GGA-PBEsol run on Al6Te3SeS2, two-dimensional structure finished: average in-plane Young's modulus of the sheet = 64.81 N/m
revPBE+D3(BJ) run on InN (F-43m), (110) surface plane, 10.6 Å film finished: electron affinity χ = 4.58 eV [experiment: InN (P63mc): electron affinity 5.8 eV (approximate)]
LDA run on TiSi, (010)-oriented film, about 10 Å thick finished: calculated E_g = 0.00 eV
GGA-PBEsol run on Ba2Sr2HfZr3O12 (P4mm) finished: heat of formation = -3.39 eV/atom
SevenNet-0 (machine-learned potential) run on Na2TaNbO6 (R3) finished: elastic stiffness coefficient c44 = 40.50 GPa, highest Γ-point phonon frequency of the simulation cell = 899.4 cm-1, Poisson's ratio ν_H in the Hill approximation = 0.299, v_L (polycrystal) = 5.679 km/s, polycrystalline shear wave velocity = 3.038 km/s, elastic-constant Debye temperature T_D = 436.6 K
GGA-PBE run on AlAs, (10-10)-oriented film, about 14 Å thick, with Sb for the outermost As finished: calculated E_g = 0.67 eV
GGA-PBE run on SrCaBr4 (R-3m), neutral Ca vacancy (V_Ca), 24-atom cell, from the pure elements finished: energy of formation = 7.58 eV
GGA-PBE run on Zn3CS (R32) finished: unit-cell edge length a = 6.005 Å, c-axis length = 15.77 Å
GGA-PBEsol run on TaNbCS (Imm2), (010) surface plane, 6.3 Å film finished: E_surf = 2.53 J m-2
GGA-PBEsol run on MgSiN2 (R-3m) finished: atomic volume = 8.4 Å^3/atom
r2SCAN+rVV10 run on WS2 (P63/mmc), sheet, 1 layer finished: electron affinity χ = 3.95 eV [experiment: WS2 (R3m): electron affinity 3.62 eV (film, 1 layer, inverse photoemission with UPS)]
GGA-PBE run on VO2, (001)-oriented film, about 7 Å thick, with Ti for the outermost V finished: mean density of states in a window of roughly ±0.2 eV centred on E_F = 0.383 states/eV per atom, electron spin polarization in an energy window around E_F = 83.02 %, maximum local spin moment = 0.948 μ_B
GGA-PBE run on Sr2HfZrO6 (I4/m) finished: ρ_calc = 6.397 g/cm³, nearest-neighbor distance averaged over all atoms = 2.196 Å, unit-cell edge length a = 5.794 Å, c-axis length = 8.366 Å, average bond length from Zr to its 6 closest atoms = 2.106 Å, average bond length from Hf to its 6 closest atoms = 2.088 Å
LDA run on CoMg2Zn2O5 (Imm2) (remark: doubtful: it includes the strain energy of another functional's geometry) finished: formation energy referenced to the Immm phases of CoZn4O5 and CoMg4O5 = -4.432 meV/atom
GGA-PBEsol run on Ta3Ge4Si2 (C222), (001) surface, 13.4 Å film finished: work function Φ = 4.39 eV
GGA-PBEsol run on C54 TiGe2 (Fddd), (001) surface, 13.1 Å film finished: mean density of states in a window of roughly ±0.2 eV centred on E_F = 0.703 states/eV per atom
LDA run on ZnHg2S2Se (P3m1), (11-20) surface, 8.3 Å film finished: electron affinity χ = 4.78 eV
r²SCAN run on TiV3O8 (Cm) finished: mean density of states in a window of roughly ±0.4 eV centred on E_F = 0.265 states/eV per atom, electron spin polarization in an energy window around E_F = 99.78 %, maximum local spin moment = 0.915 μ_B
GGA-PBE run on CaMg2, (10-10)-oriented film, about 11 Å thick, with Y for the outermost Ca finished: work function Φ = 3.36 eV
GGA-PBEsol run on SrSe (I4/mmm), under +3% of biaxial strain in the (001) plane finished: calculated max. energy gap near E_F = 2.119 eV, calculated ε(lowest unoccupied) − ε(highest occupied) = 2.119 eV [experiment: unstrained SrSe (NaCl type, Fm-3m): band gap 3.81 eV (single crystal, 2 K, indirect, X conduction band to Γ valence band)]
GGA-PBEsol run on ZrTiN2 (R-3m), neutral N vacancy (V_N) (next to 6 Zr), 32-atom cell, from the pure elements finished: energy of formation = 3.40 eV
GGA-PBE run on β-Si3N4 (P63/m), neutral N vacancy (V_N) (site 1 of 2), 28-atom cell, N-rich (remark: doubtful: it includes the strain energy of another functional's geometry) finished: energy of formation = 5.27 eV
GGA-PBE run on SnSiO4 (C2221), In dopant on a Si site (In_Si), 1 in 4 finished: unit-cell edge length a = 7.455 Å, b lattice parameter = 7.706 Å, c-axis length = 7.744 Å, mean distance between the dopant and its 4 nearest neighbours = 2.056 Å, relative change in volume per atom = 6.170 %
GGA-PBEsol run on alpha-quartz GeO2 finished: atomic volume = 13.6 Å^3/atom [experiment: volume 13.54 Å³/atom (298 K, diffraction)]
PET-OMat-S (machine-learned potential) run on Na2ClBr (R-3m), neutral Cl vacancy (V_Cl), 28-atom cell, from the pure elements finished: energy of formation = 4.49 eV
GGA-PBE run on MgTiO3 (C2/m) finished: softest optical mode frequency at q = 0 (negative if unstable) = 37.89 cm-1, one-third of the trace of the high-frequency dielectric tensor = 4.463, direction-averaged n(0) = 2.113 [experiment: MgTiO3 (geikielite (hexagonal), R-3): refractive index 2.19 (mean index)]
revPBE run on NiH (Fm-3m), (110) surface plane, 15.8 Å film finished: work function Φ = 3.97 eV
HSEsol run on BiSbSe3, P dopant on a Se site (P_Se) (next to 3 Sb) in a sheet, 1 in 21 (remark: doubtful) finished: ionization energy = 5.94 eV
SevenNet-l3i5+D3(BJ) (machine-learned potential) run on SrCaAu4O8 (I-4), neutral O vacancy (site 1 of 2), 28-atom cell, from the pure elements finished: energy of formation = 1.83 eV
GGA-PBE run on Sc2Pt3Si2 (Pbam), (010) surface plane, 13.1 Å film finished: E_surf = 1.78 J m-2
GGA-PBE run on W2Mo (Fmmm) finished: mean density of states in a window of roughly ±0.2 eV centred on E_F = 0.514 states/eV per atom, mean carrier speed at the Fermi energy = 7.419 10⁵ m/s
GGA-PBE run on RhCo2Ni (Pmm2) finished: mean density of states in a window of roughly ±0.4 eV centred on E_F = 1.130 states/eV per atom, electron spin polarization in an energy window around E_F = -41.12 %, maximum local spin moment = 1.893 μ_B